Calculated properties

crystal & space group & case & method & remark & result & expt. \\
\hline
Cd2InBi5 & Cm & - & Meep, on r²SCAN+rVV10 & - & photomask dense-line image contrast 94.0 %; best focus (BF) difference between two pitches on the photomask 18.7 nm & - \\
Al$_{2}$Ga$_{4}$O$_{9}$ & P$\bar{3}$c1, #165 & - & HSE06 & - & computed bandgap energy 5.59 eV & - \\
LaMgO$_{6}$SiY & P2$_{1}$, #4 & - & HSE06 & - & computed bandgap energy 6.63 eV & - \\
AlLiO$_{2}$ & I$\bar{4}$2d, #122 & temperature: 300 & r2SCAN & - & c-axis lattice thermal conductivity at 300 K from the Boltzmann transport equation with r2SCAN 37.56 W/m·K & AlLiO2 (P41212): thermal conductivity = 13.5 W/(m K) (300 K, experimental value quoted from Ortiz et al.) \\
In$_{3}$O$_{9}$VZn$_{2}$ & Cm, #8 & - & HSE06 & - & net magnetic moment μ 0.00 Bohr magnetons per atom & - \\
Ca$_{3}$K$_{4}$LaMn$_{8}$Sb$_{4}$Sn$_{4}$ & P4mm, #99 & - & r2SCAN & the magnetic order is undecided & maximum local magnetic moment 4.20 μ_B; magnetization 0.01 T; magnitude of the spin polarisation P at the Fermi energy 50 %; FM stabilisation energy against the most favourable competing order -210 meV per magnetic atom & - \\
hexagonal Lu$_2$AsTe & No. 194 & (10$\bar{1}$0)-oriented surface & r²SCAN+rVV10 & - & vacuum work function 3.49 eV & - \\
InPt$_{4}$SnTh$_{2}$ & P$\bar{3}$m1, #164 & - & Meep, on r²SCAN & - & photomask dense-line image contrast 94.2 %; best focus (BF) difference between two pitches on the photomask 7.1 nm & - \\
LiLuO$_{6}$Ti$_{2}$ & Pmc2$_{1}$, #26 & - & HSE06 & - & computed bandgap energy 4.96 eV & - \\
(2 1 0)-oriented Rh$_{2}$Sb surface & Fm$\bar{3}$m, #225 & - & r2SCAN & - & vacuum work function 4.65 eV & - \\
BiMnO$_{5}$Ti & Pbam, #55 & - & r²SCAN+U & - & formation energy from the elements -2.33 eV per atom & - \\
hexagonal Sm$_3$LiSiS$_7$ & No. 173 & - & HSE06 & - & density 4.75 g/cc & density = 4.8 g/cm³ (hexagonal, calculated from lattice parameters) \\
BiSb$_{3}$Te$_{6}$ & R$\bar{3}$m, #166 & - & optB86b-vdW & - & V/N 33.1 Å³/atom & - \\
CaFe$_{3}$Na$_{4}$O$_{16}$P$_{4}$ & P2/m, #10 & - & r²SCAN+U & - & density 3.53 g/cc; decomposition energy ΔE$_{d}$ (compound minus competing phases) 16 meV atom⁻¹ & - \\
N$_{22}$Nb$_{3}$Si$_{8}$Ti$_{2}$W$_{5}$ & P$\bar{6}$m2, #187 & - & r2SCAN & - & V/N 10.4 Å³/atom & - \\
GeMg$_{2}$O$_{4}$ & Fd$\bar{3}$m, #227 & temperature: 300 & r2SCAN & - & LTC in the direction of easiest heat flow at 300 K from the phonon Boltzmann equation at the r2SCAN level 34.52 W/m·K; r2SCAN-BTE orientationally averaged lattice thermal conductivity at 300 K in the isotopically pure limit 36.04 W/m·K; four-phonon scattering fraction for heat-carrying modes at 300 K from the Boltzmann transport equation with r2SCAN 2.5 %; κ-weighted median phonon MFP (r2SCAN, BTE, 300 K) 120.1 nm; r2SCAN phonon thermal conductivity in the a direction at 300 K from Boltzmann transport theory 34.52 W/m·K; lattice thermal cond. κ$_{latt}$ ∥ b (T = 300 K, r2SCAN, Boltzmann eq.) 34.52 W/m·K & - \\
BiLa$_{9}$P$_{6}$S$_{2}$ & R$\bar{3}$, #148 & - & Meep, on r²SCAN & - & photomask dense-line image contrast 96.5 %; best focus (BF) difference between two pitches on the photomask 5.6 nm & - \\
MoN$_{4}$ReTa$_{4}$ & Cmmm, #65 & - & r2SCAN & - & formation energy from the elements -1.03 eV per atom & - \\
O$_{5}$SV & P2$_{1}$/c, #14 & - & r2SCAN & - & density 3.46 g/cc; decomposition energy ΔE$_{d}$ (compound minus competing phases) 24 meV atom⁻¹; cohesion energy 5.02 eV per atom & O5SV (α, P4/n): density = 3.36 g/cm³ (powder, X-ray density) \\
HgSO4 & Pmn21 & - & r²SCAN+rVV10 & - & V/N 12.6 Å³/atom & volume = 12.65 Å³/atom (diffraction) \\
B$_{6}$MgV$_{2}$ & P6/mmm, #191 & - & r2SCAN & - & elastic shear modulus 201 GPa; Young's modulus E 465 GPa & - \\
O$_{8}$W$_{3}$Zn$_{2}$ & P2$_{1}$3, #198 & temperature: 300, grain: 50 & Boltzmann equation in PET-MAD, on a structure that the potential relaxed and DFT didn't & - & κ$_{l}$,avg (grain size 50 nm, 300 K, MLIP-BTE) 2.41 W/m·K & - \\
O$_{4}$SeSi & C2/m, #12 & - & G₀W₀@r²SCAN & - & computed minimum direct G0W0 band gap without excitonic effects 7.27 eV & - \\
O$_{6}$Pt$_{2}$Ti & P$\bar{3}$1m, #162 & - & Boltzmann equation in r²SCAN+rVV10 & - & off-diagonal share of the lattice thermal conductivity at 300 K from r2SCAN Boltzmann transport 3.82 %; max-to-min anisotropy ratio of the phonon thermal conductivity at 300 K from r²SCAN BTE calculations 4.78; smallest principal value of the lattice thermal conductivity tensor at 300 K from the Boltzmann transport equation with r²SCAN 3.60 W/m·K; ⟨Γ/ω⟩ (phonon BTE, r2SCAN, 300 K) 1.93 %; directionally averaged lattice thermal conductivity κ$_{L}$ at 300 K from the r2SCAN phonon BTE 12.66 W/m·K & - \\